First-principles data

HSE12 predicts that Ti4Ta4CrMo (P-1) (-3.6% biaxial strain in the (001) plane) has a mean atomic volume of 16 Å³ per atom.
GW (G0W0 from HSE06) gives ScAlO3 (Pmc21) (on the lattice of YAlO3) a theoretical E_gap of 6.2 eV.
DFT (LDA) predicts that ScVB4 (Immm) (remark: doubtful: it includes the strain energy of another functional's geometry) has a ΔEf of -0.9 eV atom⁻¹.
DFT-r2SCAN predicts that RuPt2Cd (P4/mmm) has an intrinsic resistivity at 300 K of 19 μΩ cm.
DFT-PBEsol predicts that cubic LaAlO3 (Pm-3m) has a mean atomic volume of 11 Å³ per atom. In experiments on it, the volume is 11.08 Å³/atom (diffraction).
DFT-PBEsol predicts that CaZn7O8 (P3m1) (+0.75% biaxial strain in the (10-10) plane) has a lowest zone-centre optic mode frequency (negative when imaginary) of 82.57 cm⁻¹.
DFT-PBEsol predicts that Cs2GeCl6 (Fm-3m) has a relative permittivity εr (electronic contribution, averaged over directions) of 2.994, a long-wavelength refractive index n∞ averaged over polarisation directions of 1.730 and a refractive index difference ne − no of 0.000. In experiments on Cs2GeCl6 (Fm-3m), the refractive index is 1.68 (I1_1, at 589 nm).
DFT-r2SCAN gives ordered Al0.5In0.5Pt (Cmcm) a ΔEf of -0.8 eV atom⁻¹.
MACE-MPA-0 (machine-learned potential) predicts that BaMgCu2Si2 (P-3m1) (remark: without LO-TO splitting) has a top zone-centre optical mode of 276 cm⁻¹.
PET-OMat-S (machine-learned potential) predicts that In6AlSb7 (R3m) (remark: without LO-TO splitting) has a top zone-centre optical mode of 293 cm⁻¹.
DFT (LDA) predicts that ScCu4Ga (F-43m) has a mean atomic volume of 13 Å³ per atom.
PET-OMat-S (machine-learned potential) gives RbMgAgTe2 (I-4m2) a mean atomic volume of 33 Å³ per atom.
DFT-r2SCAN gives AlAsO4 (I-4) a mean atomic volume of 16 Å³ per atom. As measured, AlAsO4 (P3121) has a volume of 13.61 Å³/atom (173 K, diffraction).
DFT-r2SCAN predicts that Cu2ZnSiSSe3 (Cm) (-0.8% biaxial strain in the (001) plane) has a lowest zone-centre optic mode frequency (negative when imaginary) of 68.50 cm⁻¹.
DFT-HSE06 gives ReNCl4 (I4) a theoretical E_gap of 1.9 eV.
BEEF-vdW predicts that BeCu2BrCl3 (Cm) has a mean atomic volume of 23 Å³ per atom.